Computed values

| formula | symmetry | system | functional | remark | result | experimental value |
|---|---|---|---|---|---|---|
| LaMnSi | P4/nmm | cell parameters taken from LaMnGe | WC | - | net moment 0.6 μB/atom | unstrained LaMnSi (PbFCl type, P4/nmm): saturation moment per atom 0.08 μB |
| YScO2S | P4mm | - | DFT (PBEsol) | - | elastic constant C13 70.55 GPa; elastic constant C33 151.8 GPa; elastic constant C44 14.53 GPa; Poisson's ratio (Hill average) 0.348; longitudinal speed of sound in a polycrystal 6.250 km/s; transverse speed of sound in a polycrystal 3.019 km/s | - |
| WMo2AlN4 | P3m1 | - | PET-OMAD-S (machine-learned potential) | - | shear modulus (Hill average) 53.66 GPa; Young's modulus (Hill average) 150.1 GPa; elastic constant C11 281.7 GPa; elastic constant C12 191.7 GPa; elastic constant C13 214.4 GPa; elastic constant C33 537.7 GPa | - |
| YScIn2N4 | C2/m | - | r2SCAN+rVV10 | - | volume 13 Å³/atom | - |
| BSi2P | I-42d | - | DFT (r2SCAN) | - | energy of formation -0.2 eV/atom | - |
| MgCd3Te4 | Amm2 | - | DFT (r2SCAN) | - | energy of formation -0.7 eV/atom | - |
| wolframite nickel tungsten oxide | - | biaxially strained by -1.5% in the (100) plane | DFT (r2SCAN) | not the ground state | volume 10 Å³/atom | unstrained NiWO4 (P2/c): volume 10.65 Å³/atom (diffraction) |
| Mg2Co3Ga | R-3m | +2% biaxial strain in the (0001) plane | DFT (PBEsol) | without LO-TO splitting | top optical phonon 335 cm-1 | - |
| GaAlNP | Pmc21 | under 3 GPa | DFT (r2SCAN) | - | theoretical band gap 0.6 eV | - |
| Bi3SbO2Te4 | Cm | - | DFT (r2SCAN) | doubtful | hole mass (harmonic mean over directions) 0.515 m_e | - |
| Mg2NbAg3 | P4/mmm | on the lattice of Mg2NbPd3 | DFT (r2SCAN) | - | resistivity times mean free path, ρλ (along c) 26.19 10⁻¹⁶ Ω m² | - |
| La2CuSi | Amm2 | - | DFT (PBEsol) | doubtful | electron-phonon coupling constant λ 1.097; electrons' mean free path at 300 K 1.174 nm | - |